DFT results

## δ-yttrium dihydride
optB88-vdW results
atomic volume: 12 Å^3/atom
experimental value: volume 11.71 Å³/atom (diffraction)

## tetragonal strontium hafnate
PBE0 results
calculated energy gap: 6.5 eV
experimental value: SrHfO3 (cubic perovskite, Pm-3m): band gap 6.1 eV

## monoclinic ordered Hf0.5Zr0.5O2 (Pc, No. 7)
LDA results
atomic volume: 11 Å^3/atom

## tetragonal Rb2PtCl4 (rubidium tetrachloroplatinate) (P4/mmm, No. 123)
GW (G0W0 from PBE) results
calculated energy gap: 4.6 eV

## cubic MnPtSb (P-43m, No. 215)
PET-OMat-S (machine-learned potential) results
formation enthalpy: -0.2 eV/atom

## Ba2TiSnO6 (Pmm2), +1.5% uniaxial strain along [001], other dimensions held
rigid-ion Morse (force field) results
remark: doubtful
strain energy: 2.194 meV/atom
axial stress under uniaxial loading (tensile positive): 3.413 GPa

## tetragonal KMgSb (P4/nmm, No. 129)
PBEsol+D3(BJ) results
softest optical mode frequency at q = 0 (negative if unstable): 77.45 1/cm

## orthorhombic TiCoCu (Imma, No. 74)
PET-OMat-S (machine-learned potential) results
incompressibility: 156 GPa

## rhombohedral MnWF6 (R-3, No. 148), biaxially strained by +1.6% in the (0001) plane
PBE results
atomic volume: 17 Å^3/atom

## trigonal ScGe2SbTe5 (P3m1, No. 156)
rev-vdW-DF2 results
atomic volume: 29 Å^3/atom

## monoclinic ordered Sn1.5Ge0.5SiN4 (Pm, No. 6), biaxially strained by +1% in the (001) plane
PBEsol results
strain energy: 1.451 meV/atom
average of the two in-plane principal stresses (tension taken as positive): 1.880 GPa

## cubic AgCuPdSn (F-43m, No. 216)
LDA results
density of states within about 0.2 eV of the Fermi energy: 0.311 states/eV per atom
avg. Fermi velocity vF: 10.62 10⁵ m/s